formula & space group & case & theory & remark & result & experiment \\
\hline
intermetallic Ta$_{3}$Sn & Pm$\bar{3}$n, #223 & - & r2SCAN meta-GGA & - & cell volume per atom 19 Å3/atom & volume 18.36 Å³/atom (diffraction) \\
CsBiSe2 & R-3m & - & HSE06 hybrid DFT & - & calculated energy gap 1.7 eV & - \\
HfTi2O5 & P21/c & - & r2SCAN+U & - & net magnetization 0.0 μB per atom & - \\
PtS$_{6}$SbV & P2/m, #10 & - & HSE06+D3 & - & formation energy from the elements -0.6 eV atom⁻¹ & - \\
andalusite (Al$_{2}$O$_{5}$Si) & - & - & r2SCAN meta-GGA & - & formation energy from the elements -3.2 eV atom⁻¹ & formation enthalpy -2589.7 kJ/mol, or -3.355 eV/atom (andalusite, 298 K) \\
CuV$_{8}$O$_{20}$ (copper vanadium oxide) & Amm2, #38 & - & r2SCAN meta-GGA & - & K$_{0}$ 52 GPa & - \\
intermetallic Ti$_{2}$CrAl$_{5}$ & P4/mmm, #123 & - & DFT (PBEsol) & - & cell volume per atom 15 Å3/atom & - \\
Co$_{4}$Ge$_{5}$ (cobalt germanide) & P$\bar{4}$c2, #116 & NM calculation & r2SCAN meta-GGA & - & cell volume per atom 14 Å3/atom & - \\
intermetallic TiAu$_{6}$ & C2/m, #12 & - & r2SCAN meta-GGA & - & formation energy from the elements -0.2 eV atom⁻¹ & - \\
Ge$_{2}$Se$_{7}$W & P2, #3 & - & r2SCAN meta-GGA & - & cell volume per atom 28 Å3/atom & - \\
AgSbTe & P$\bar{1}$, #2 & - & r2SCAN+rVV10 & - & cell volume per atom 30 Å3/atom & - \\
MgTaO3 & P-1 & no spin & r2SCAN meta-GGA & - & crystal density 7.60 g/cc; atomization energy per atom 6.53 eV atom⁻¹ & - \\
AsIn$_{2}$N & P2$_{1}$, #4 & - & r2SCAN+rVV10 & - & formation energy from the elements -0.2 eV atom⁻¹ & - \\
intermetallic Fe$_{2}$OsAl & P4$_{2}$/mmc, #131 & - & r2SCAN meta-GGA & - & formation energy from the elements -0.2 eV atom⁻¹ & - \\
TcNiSi$_{2}$ (technetium nickel silicide) & P2$_{1}$/m, #11 & - & r2SCAN meta-GGA & - & calculated energy gap 0.0 eV & - \\
MnCu$_{7}$Al$_{2}$Si$_{2}$ (manganese copper aluminum silicide) & P2/c, #13 & - & r2SCAN meta-GGA & - & crystal density 6.66 g/cc; formation energy with respect to competing phases 235 meV atom⁻¹; atomization energy per atom 3.88 eV atom⁻¹; density of states at the Fermi energy 0.33 per eV per atom & - \\
SmCr$_{2}$Si$_{2}$ (samarium chromium silicide) & I4/mmm, #139 & - & r2SCAN meta-GGA & 4f moments left out & maximum magnetic moment on an individual atom 2.98 μB; spontaneous magnetization 0.00 T; absolute spin polarisation at the Fermi level 0.00 %; min(E$_{non}$-FM) − E$_{FM}$ -321.7 meV per magnetic atom & - \\
Ge$_{2}$N$_{4}$Zr & P$\bar{3}$m1, #164 & - & r2SCAN meta-GGA & - & calculated smallest valence-to-conduction band separation at the same k-point 1.67 eV & - \\
Ag$_{4}$RuO$_{5}$ (silver ruthenium oxide) & P$\bar{1}$, #2 & - & r2SCAN meta-GGA & - & net magnetization 0.0 μB per atom & - \\
Cu$_{5}$NiAl$_{6}$Se$_{12}$ (copper nickel aluminum selenide) & Pmm2, #25 & - & r2SCAN meta-GGA & - & formation energy from the elements -0.7 eV atom⁻¹ & - \\
BeWN2 & R3m & - & r2SCAN meta-GGA & - & crystal density 10.34 g/cc; formation energy with respect to competing phases -89 meV atom⁻¹; atomization energy per atom 6.25 eV atom⁻¹ & - \\
Ba$_{2}$Mn$_{2}$O$_{5}$ (barium manganese oxide) & Ama2, #40 & - & HSE06 hybrid DFT & - & calculated smallest valence-to-conduction band separation at the same k-point 3.13 eV & - \\
Fe$_{2}$GeN$_{4}$Zn & I$\bar{4}$, #82 & - & r2SCAN meta-GGA & - & net magnetization 0.0 μB per atom & - \\
Ag$_3$HfO$_5$Rh & P$\bar{1}$ & - & r2SCAN+rVV10 & the magnetic order is undecided & maximum magnetic moment on an individual atom 0.21 μB; spontaneous magnetization 0.03 T; absolute spin polarisation at the Fermi level 70 %; min(E$_{non}$-FM) − E$_{FM}$ 2 meV per magnetic atom & - \\
LiMn$_{2}$FeO$_{4}$ (lithium manganese iron oxide) & Ama2, #40 & - & r2SCAN+U & - & crystal density 4.07 g/cc & - \\
AlMo5O9 & P-3 & - & r2SCAN+U & - & crystal density 6.34 g/cc; formation energy with respect to competing phases 24 meV atom⁻¹ & - \\
MnPdGe$_{2}$ (manganese palladium germanide) & P31m, #157 & - & r2SCAN meta-GGA & - & formation energy from the elements -0.2 eV atom⁻¹ & - \\
CoVWN$_{4}$ (cobalt vanadium tungsten nitride) & P3m1, #156 & - & r2SCAN meta-GGA & - & crystal density 8.18 g/cc; formation energy with respect to competing phases 63 meV atom⁻¹; atomization energy per atom 5.75 eV atom⁻¹; density of states at the Fermi energy 0.08 per eV per atom & - \\
Ni3Cu3Te & C2/m & - & r2SCAN meta-GGA & - & cell volume per atom 14 Å3/atom & - \\
Fe$_{2}$PdS$_{4}$ (iron palladium sulfide) & P2$_{1}$/c, #14 & - & HSE06+D3 & - & calculated energy gap 2.0 eV & - \\
SrSb2Te4 & R-3m & - & r2SCAN meta-GGA & - & crystal density 5.63 g/cc; formation energy with respect to competing phases 61 meV atom⁻¹; atomization energy per atom 2.89 eV atom⁻¹ & - \\
pyrochlore cadmium osmate & - & - & HSE06 hybrid DFT & - & maximum magnetic moment on an individual atom 1.27 μB; spontaneous magnetization 0.00 T; min(E$_{non}$-FM) − E$_{FM}$ -179 meV per magnetic atom & ordered moment 0.59 μB (for Os, by neutron diffraction) \\